Calculated properties

Ga2Al2N3Sb (#6)
functional: DFT-PBEsol
mean density of states in a window of roughly ±0.2 eV centred on EF: 0.166 states/eV per atom

PbMgSe2 (#187), on the lattice of PbCdSe2
functional: PBE+D3(BJ)
mean distance to the closest neighbouring atom: 2.671 Å
average Mg-site bond length (3 nearest neighbors): 2.522 Å

4H-Ag (#194)
functional: DFT-r2SCAN
mean density of states in a window of roughly ±0.2 eV centred on EF: 0.260 states/eV per atom
mean carrier speed at the Fermi energy: 14.28 10⁵ m/s

ordered AlP0.5Sb0.5 (#160), -2% biaxial strain in the (0001) plane
functional: HSE06@PBE
calculated E_gap: 0.83 eV

Mn6IrPt (#187), +1.5% biaxial strain in the (0001) plane
functional: DFT (LDA)
D(EF): 0.747 states/eV per atom

Li2In3Sn2Pb (Pmmm), +0.75% biaxial strain in the (001) plane
functional: PW91
remark: doubtful
total energy per atom referenced to zero strain: 0.224 meV/atom

AgYNF (#156)
functional: PBE+D3(BJ)
calculated E_gap: 0.00 eV

TaWCo6 (#187), -1% uniaxial strain along [0001]
functional: DFT-PBEsol
average Poisson strain: 0.251 %

InAl3O6 (Cm)
functional: SevenNet-l3i5 (machine-learned potential)
remark: without LO-TO splitting
ω_max(Γ): 816 cm^-1

Ba2TiSnO6 (#123), -0.8% biaxial strain in the (100) plane
functional: DFT-PBEsol
unit-cell edge length c: 8.033 Å
mass density: 6.730 g/cm3
mean distance to the closest neighbouring atom: 2.155 Å
d_min(Sn–first shell): 2.017 Å
maximum first-shell Sn–neighbour separation r_max: 2.083 Å
εzz (z normal to the (100) plane): 0.546 %

VSnTe4 (P3m1)
functional: PBE+D3(BJ)
total magnetic moment per atom: 0.26 Bohr magnetons per atom

TiW4 (#12), -2.25% uniaxial strain along [010], other dimensions held
functional: DFT-PBE
calculated E_gap: 0.00 eV

GaAl2Sb3 (#156)
functional: DFT-r2SCAN
V/N: 29.3 A^3/atom

Sc8InGaAl2N12 (#2), -1.5% biaxial strain in the (001) plane
functional: PET-OMat-S (machine-learned potential)
V/N: 10.8 A^3/atom

TiVGe2 (#47), at 6 GPa
functional: DFT-PBEsol
a-axis lattice constant: 3.459 Å
b lattice parameter: 3.720 Å
unit-cell edge length c: 4.412 Å
mass density: 7.137 g/cm3
mean distance to the closest neighbouring atom: 2.540 Å
d_min(Ge–first shell): 2.540 Å

Pd3In5Al (P3m1)
functional: DFT-PBEsol
mass density: 8.231 g/cm3
mean distance to the closest neighbouring atom: 2.688 Å
average Pd-site bond length (8 nearest neighbors): 2.720 Å

ordered W0.125Mo0.875N (#8)
functional: MACE-MPA-0 (machine-learned potential)
remark: doubtful
V/N: 9.9 A^3/atom

Cu5NiSn2 (#38)
functional: DFT-r2SCAN
maximum first-shell Cu–neighbour separation r_max: 2.952 Å

ordered Ta0.75Nb0.25As0.75P0.25 (#5), +1.6% biaxial strain in the (001) plane
functional: DFT-PBE
a-axis lattice constant: 4.940 Å
b lattice parameter: 11.84 Å
unit-cell edge length c: 4.828 Å
mass density: 10.48 g/cm3
mean distance to the closest neighbouring atom: 2.592 Å
d_min(As–first shell): 2.605 Å

In3BAs4 (#6)
functional: DFT-PBE
V/N: 25.1 A^3/atom

RuCoNiSi6 (#156)
functional: DFT-PBE
mean density of states in a window of roughly ±0.2 eV centred on EF: 0.376 states/eV per atom

SrPbTi2O6 (#99)
functional: DFT-PBEsol
remark: without LO-TO splitting
ω_max(Γ): 774 cm^-1

8H-SiC, +3% biaxial strain in the (0001) plane
functional: DFT-PBEsol
wavenumber of the lowest-lying optical phonon at the Brillouin zone centre (negative if imaginary): 109.3 cm^-1
ε∞ (isotropic average): 7.336
measured: unstrained SiC (α): electronic permittivity = 6.7 (from n squared)

CrSb2 (#43)
functional: DFT-PBE
total magnetic moment per atom: 0.00 Bohr magnetons per atom
measured: CrSb2 (I4/mcm): saturation moment per atom = 0.4 μB (saturation moment)